Calculated properties

According to HSE, rhombohedral Ca2BiBr in R-3m, no. 166 (uniaxially strained by +1% along [0001]) has a computed lowest direct bandgap of 1.135 eV, a strain energy per atom of 0.283 meV atom⁻¹ and a uniaxial stress σ (positive in tension) of 0.273 GPa.

According to HSE, Ga2Al4PNAs4 in Cm (+4.5% shear strain between [001] and [010]) has a computed lowest direct bandgap of 1.060 eV, a strain energy per atom of 7.107 meV atom⁻¹ and a σ_shear of 2.532 GPa.

At the LDA level, body-centered cubic SF6 shows a computed lowest direct bandgap of 6.270 eV.

According to rSCAN, tetragonal CaPbSe2 in P4/mmm, no. 123 (in the unit cell of SrPbSe2) has a computed lowest direct bandgap of 1.156 eV.

At the DSH level, SiS2 in Pna21 shows a computed lowest direct bandgap of 4.996 eV.

At the TPSSh level, rhombohedral BaSb2Al2O7 in R32, no. 155 (uniaxially strained by -2.4% along [11-20]) shows a computed lowest direct bandgap of 4.331 eV.

According to RS-DDH, tetragonal scheelite BiVO4 in I4_1/a, no. 88 (uniaxially strained by +1% along [001]) has a computed lowest direct bandgap of 3.470 eV.

At the r²SCAN level, rhombohedral LiH in R3m, no. 160 (biaxial ε∥ = -4.5%, (0001) plane) shows a computed lowest direct bandgap of 3.920 eV.

At the HSE level, NaMg2GaO4 in I-42m shows a computed lowest direct bandgap of 4.860 eV.

At the HSE level, tetragonal Mg3BN3 in P4/mmm, no. 123 (+3% (001) biaxial strain, out-of-plane dimension fixed) shows a computed lowest direct bandgap of 1.408 eV, a strain energy per atom of 16.88 meV atom⁻¹ and an avg. in-plane stress (+ = tension) of 7.855 GPa.

According to evGW@r2SCAN, tetragonal Cu3AgCl4 in I-42m, no. 121 (+1.6% (001) biaxial strain, out-of-plane dimension fixed) has a computed lowest direct bandgap of 2.242 eV.

At the WC level, trigonal KAlO2 in P-3m1, no. 164 shows a computed lowest direct bandgap of 4.552 eV.

At the TASK level, rhombohedral B5P3Sb2 in R3m, no. 160 (biaxial ε∥ = +1%, (0001) plane) shows a computed lowest direct bandgap of 1.297 eV.

According to WC, Ca2RuH6 in Fm-3m has a computed lowest direct bandgap of 2.392 eV.

According to GLLB-SC, trigonal HfZr2S2Se4 in P3m1, no. 156 (biaxial ε∥ = +1.5%, (0001) plane) has a computed lowest direct bandgap of 1.920 eV.

At the HSE level, monoclinic Sc3In2N5 in C2/m, no. 12 shows a computed lowest direct bandgap of 2.651 eV.

According to HSE, CdZnIn4O8 in R3m (+0.8% biaxial strain in the (0001) plane) has a computed lowest direct bandgap of 2.074 eV, a strain energy per atom of 1.408 meV atom⁻¹ and an avg. in-plane stress (+ = tension) of 2.119 GPa.

According to PBEsol+D3, Ba4Ge3O10 in I4/mmm (-1.5% uniaxial strain along [110]) has a computed lowest direct bandgap of 0.670 eV.

According to r2SCAN+rVV10, tetragonal CsKTe in P4_2/mmc, no. 131 has a computed lowest direct bandgap of 2.084 eV.

At the GW (G0W0@PBEsol) level, delta-GaSe in P6_3mc, no. 186 (uniaxially strained by +1% along [11-20]) shows a computed lowest direct bandgap of 1.779 eV. Experimentally, GaSe (P63mc) has a band gap of 3.5 eV (film, 1 layer, 77 K, scanning tunnelling spectroscopy).

According to optB86b-vdW, rhombohedral Ge2ScSbSe5 in R3m, no. 160 (remark: doubtful: the gap is so narrow that the bands may be crossed or inverted) has a computed lowest direct bandgap of 0.198 eV.

At the r²SCAN level, monoclinic KAlTe2 in C2, no. 5 (in the unit cell of KAlSe2) shows a computed lowest direct bandgap of 2.316 eV.

According to HSE, tetragonal CdAl2S4 in P-42m, no. 111 has a computed lowest direct bandgap of 3.574 eV. Experiment gives CdAl2S4 (tetragonal, I-4) a band gap of 4.2 eV (approximate).

According to HSE12s, orthorhombic Ga3P2As in Imm2, no. 44 has a computed lowest direct bandgap of 2.404 eV.

According to rev-vdW-DF2, rhombohedral Pb3CdSe2Te2 in R3m, no. 160 has a computed lowest direct bandgap of 0.507 eV.

At the HSE level, ZnAl2O4 spinel in Fd-3m (-2.25% uniaxial strain along [110], other dimensions held) shows a computed lowest direct bandgap of 6.067 eV, a strain energy per atom of 5.931 meV atom⁻¹ and a uniaxial stress σ (positive in tension) of -9.109 GPa.

At the HSE level, trigonal CdZn7S5Se3 in P3m1, no. 156 shows a computed lowest direct bandgap of 1.884 eV.

At the revPBE0+SOC level, rhombohedral Pb2Hg2STe3 in R3m, no. 160 shows a computed lowest direct bandgap of 0.584 eV.

According to HSE06+D3, monoclinic Li2TeIBr5 in Cm, no. 8 (uniaxially strained by +2% along [100]) has a computed lowest direct bandgap of 2.789 eV, a strain energy per atom of 1.090 meV atom⁻¹ and a uniaxial stress σ (positive in tension) of 0.579 GPa.

According to HSE, hexagonal NaBrF2 in P6_3/mmc, no. 194 (at a pressure of 4 GPa) has a computed lowest direct bandgap of 2.920 eV.

According to DD-PBE0, rhombohedral Sr2CuO2I in R-3m, no. 166 has a computed lowest direct bandgap of 4.799 eV.

According to GGA-PBEsol, orthorhombic Al2B3N5 in Imm2, no. 44 (at a pressure of 9 GPa) has a computed lowest direct bandgap of 3.062 eV.